Simulation summary

With HISS+SOC, we obtain for tetragonal LaRu2SiAs in I4mm (at 4 GPa) a volume of 17.3 Å³ per atom. Calculations on hexagonal TiPdS2 in P-6m2 with HSE yield a volume of 17.8 Å³ per atom. Calculations on orthorhombic TiGeSi in F222 with r²SCAN yield a volume of 14.9 Å³ per atom. Calculations on monoclinic ordered AlSe0.5S0.5 in P2/m with r2SCAN+D3(BJ) yield a volume of 23.4 Å³ per atom. Calculations on monoclinic Rb2TlCO3F in P2_1/m with r²SCAN yield a volume of 18.8 Å³ per atom. Calculations on rhombohedral Sc2Se2Te in R3m with rVV10 yield a volume of 26.3 Å³ per atom. With PET-MAD-S 1.6+D3(BJ) (machine-learned potential), we obtain for monoclinic ordered FrCs0.5K1.5Cl3 in C2/m a volume of 36.8 Å³ per atom. Calculations on monoclinic Y2PTe in C2/m with r²SCAN yield a volume of 26.0 Å³ per atom. Calculations on hexagonal TiMoS2Se2 in P-6m2 with vdW-DF3-opt2 yield a volume of 19.5 Å³ per atom. With r2SCAN+rVV10, we obtain for monoclinic ordered In0.5Al0.5S in Cm a volume of 23.9 Å³ per atom. With SevenNet-0 (machine-learned potential), we obtain for tetragonal ordered Sn0.5Si0.25Ge0.25O2 in I-4m2 a volume of 11.5 Å³ per atom. Calculations on Ti6Mo2Cu3Ni in I4mm with HSEsol yield a volume of 14.3 Å³ per atom. Calculations on Ca2MgY in P4mm with mBEEF yield a volume of 35.4 Å³ per atom. With HSE, we obtain for monoclinic Gd6As2PSb3 in C2/m a volume of 27.6 Å³ per atom. With r2SCAN+D3(BJ), we obtain for orthorhombic S (sulfur) in Cmcm (at 6 GPa) a volume of 19.6 Å³ per atom. As measured, S (Fddd) at ambient pressure has a volume of 25.52 Å³/atom (diffraction). With HSE, we obtain for tetragonal BaSrCuO2Se in I4/mmm (+1.5% biaxial strain in the (001) plane) a volume of 19.4 Å³ per atom. Calculations on cubic PtAlGe in F-43m with HSE yield a volume of 17.2 Å³ per atom. Calculations on tetragonal Li2CuBiS4 in I-42m with PET-MAD-S 1.6 (machine-learned potential) yield a volume of 21.5 Å³ per atom. Calculations on monoclinic ordered K0.5Na0.5InI0.5Br1.5 in Pm with GGA-PBEsol yield a volume of 34.3 Å³ per atom. With HSE, we obtain for triclinic NaTe in P-1 a volume of 35.6 Å³ per atom. Calculations on Ca2SnGeSe4 in P2/m with LDA yield a volume of 24.5 Å³ per atom. Calculations on HfNbSi2C4 in P3m1 with r²SCAN yield a volume of 12.7 Å³ per atom. With SOGGA11, we obtain for NbO in Pm-3m (+3% biaxial strain in the (110) plane) a volume of 12.8 Å³ per atom. When unstrained NbO (Pm-3m) is measured, the volume is 12.44 Å³/atom (diffraction). Calculations on cubic ScPdNi4 in F-43m (-3% uniaxial strain along [110]) with LDA yield a volume of 11.8 Å³ per atom. Calculations on monoclinic ordered Ga1.5Al0.5NAs in Cm with HSE yield a volume of 16.2 Å³ per atom. With r²SCAN, we obtain for orthorhombic NbMo5PtIr in Pmm2 a volume of 15.7 Å³ per atom. Calculations on rhombohedral Ba2PtSe in R-3m with r²SCAN yield a volume of 34.7 Å³ per atom. Calculations on trigonal barium disilicide (-0.75% biaxial strain in the (10-10) plane) with GGA-PBEsol yield a volume of 24.1 Å³ per atom. Experimentally, unstrained BaSi2 (P-3m1) has a volume of 25.20 Å³/atom (diffraction). With r2SCAN+D3(BJ), we obtain for orthorhombic VNO2F6 in Cmmm (at 3 GPa) (remark: doubtful) a volume of 11.1 Å³ per atom. Calculations on BaZrSiO5 in C2/c with OFR2 yield a volume of 14.2 Å³ per atom. Calculations on tetragonal Ba2FeAuN in P4/mmm with SevenNet-0 (machine-learned potential) yield a volume of 25.1 Å³ per atom. Calculations on NbTi2SiC4 in P3m1 with r2SCAN+D3(BJ) yield a volume of 12.5 Å³ per atom.